First-principles data

1. Mo$_3$Nb$_5$ in P4/mmm, ε_[001] = -1.6%, uniaxial: r²SCAN avg. transverse strain ε$_T$ 0.415 %
2. Nb$_3$S$_7$TeW in Pm, -1.2% biaxial strain parallel to (001): rev-vdW-DF2 calculated E$_{gap}$ 0.00 eV
3. F$_6$NiTa in P4/mmm, P4/mmm-type order, 33% pairs of dissimilar atoms: PBEsol ρ 4.610 g/cm³, ⟨d$_{NN}$⟩ 1.953 Å
4. Cu$_5$O$_4$PTe in P4/nmm: r2SCAN+D4 (remark: doubtful) ⟨ε$_∞$⟩ 8.507, directionally averaged long-wavelength refractive index 2.917
5. orthorhombic CKNS, ε_[100] = +2%, uniaxial: PBEsol mean atomic volume 20.7 A^3/atom [experiment: unstrained CKNS (Pbcm): volume = 20.93 Å³/atom (diffraction)]
6. AgAuZn$_2$ in P4/mmm: SCAN mean atomic volume 15.2 A^3/atom [experiment: AgAuZn2 (Fm-3m): volume = 15.60 Å³/atom (diffraction)]
7. MoO2 in R3m: MACE-MPA-0+D3(BJ) (machine-learned potential) single-crystal elastic constant C44 8.29 GPa, Hill-averaged Poisson ratio 0.227
8. CdHg3Zn3S7 in R3m: HSE06 absorption edge at α = 10 μm⁻¹ 2.860 eV, reflectance R at λ = 589 nm 20.81 %, RI at 589 nm 2.651, k (589 nm) 0.246, RI at 193 nm 2.840, k (193 nm) 1.256